In experiments on Cd (P63/mmc), the volume is 21.59 Å³/atom (diffraction). PET-OMat-S (machine-learned potential) gives hcp Cd a V/N of 22.7 Å³/atom.
r²SCAN predicts that tetragonal GeSiO4 in I-4, no. 82 has a V/N of 15.3 Å³/atom.
LDA gives cubic PbCaF6 in Fm-3m, no. 225 a V/N of 19.1 Å³/atom.
In the lab, unstrained ZnO (P63mc) shows a volume of 11.90 Å³/atom (293 K, diffraction). PBEsol+D3(BJ) gives ZnO in F-43m (-1.5% uniaxial strain along [111]) a V/N of 11.6 Å³/atom.
PET-OMAD-S (machine-learned potential) gives rhombohedral LuRbTe2 in R-3m, no. 166 a V/N of 35.2 Å³/atom.
Experiment gives CuAl (C2/m) a volume of 14.03 Å³/atom (diffraction). PBE gives rhombohedral CuAl in R-3m, no. 166 a V/N of 13.7 Å³/atom.
PBEsol predicts that tetragonal HgMgS2 in P-4m2, no. 115 ((001) biaxial strain, ε = -2%) has a V/N of 23.7 Å³/atom.
Measurements on Mo (Im-3m) find a volume of 15.58 Å³/atom (diffraction). r²SCAN predicts that Mo in Im-3m has a V/N of 15.6 Å³/atom.
In experiments on InP (F-43m), the volume is 25.27 Å³/atom (diffraction). GFN1-xTB (tight binding) gives wurtzite InP in P63mc, no. 186 a V/N of 26.7 Å³/atom.
In the lab, LaCuO2 (R-3m) shows a volume of 18.10 Å³/atom (diffraction). PBE+U predicts that delafossite LaCuO2 in R-3m has a V/N of 18.6 Å³/atom.
PET-MAD-S 1.6 (machine-learned potential) predicts that cubic Zn2Ta in Fd-3m, no. 227 has a V/N of 14.5 Å³/atom.
PET-OMat-S (machine-learned potential) gives orthorhombic PdW2B2 in Immm, no. 71 a V/N of 11.5 Å³/atom.
In the lab, InSb (F-43m) shows a volume of 34.12 Å³/atom (diffraction). LDA predicts that zinc-blende InSb in F-43m has a V/N of 33.3 Å³/atom.
Experiment gives unstrained Mg3Sb2 (P-3m1) a volume of 26.18 Å³/atom (diffraction). PBEsol gives trigonal Mg3Sb2 in P-3m1, no. 164 ((0001) biaxial strain, ε = -3%) a V/N of 24.7 Å³/atom.
PBEsol predicts that Nb2VCN2 in P-6m2 has a V/N of 10.1 Å³/atom.
MACE-MPA-0 (machine-learned potential) predicts that tetragonal Al2Ge in I4/mcm, no. 140 has a V/N of 18.5 Å³/atom.
Experimentally, LaC2 (I4/mmm) has a volume of 16.95 Å³/atom (diffraction). PET-OMat-S (machine-learned potential) predicts that tetragonal LaC2 has a V/N of 17.1 Å³/atom.
As measured, HfB2 (P6/mmm) has a volume of 9.90 Å³/atom (diffraction). PBEsol gives hexagonal HfB2 a V/N of 9.7 Å³/atom.
PBE predicts that cubic ScV in Pm-3m, no. 221 (remark: not the ground state) has a V/N of 19.6 Å³/atom.
Measurements on MgCO3 (R-3c) find a volume of 9.29 Å³/atom (diffraction). optB88-vdW predicts that calcite-type MgCO3 has a V/N of 9.6 Å³/atom.
PET-OMAD-S (machine-learned potential) predicts that hexagonal Mo2AsN in P-6m2, no. 187 has a V/N of 12.6 Å³/atom.
PBEsol gives trigonal TiHf2N3 in P-3m1, no. 164 a V/N of 10.7 Å³/atom.
Experiment gives Ga3Nb (I4/mmm) a volume of 15.69 Å³/atom (diffraction). LDA predicts that tetragonal Ga3Nb in I4/mmm, no. 139 has a V/N of 15.1 Å³/atom.
PET-OMat-S (machine-learned potential) predicts that Hf2CSn MAX phase has a V/N of 17.5 Å³/atom.